Calculated properties

[optB86b-vdW] AuCu2(001) surface (#141), 23.0 Å film: work function = 4.94 eV
[HSE12s] LaAg2Zn2(100) surface (#139), 4.3 Å film: work function = 3.65 eV
[r2SCAN] Pd2Te2SeS (#156), freestanding sheet, 2 layers (remark: doubtful): work function = 6.14 eV
[PBEsol] Au8Ge(110) surface (#139), 12.3 Å film: work function = 5.08 eV
[optB88-vdW] face-centered cubic Pd(111) surface, 8.9 Å film: work function = 5.40 eV; vs experiment: work function 5.55 eV ((111) face)
[BEEF-vdW] Ti4Nb4Zn(100) surface (#139), 14.0 Å film: work function = 3.72 eV
[v2-sregTM] Y5Ir2(001) surface (#15), 3.5 Å film: work function = 2.81 eV
[HSE06] BaMg3(0001) surface (#194), 8.0 Å film: work function = 2.42 eV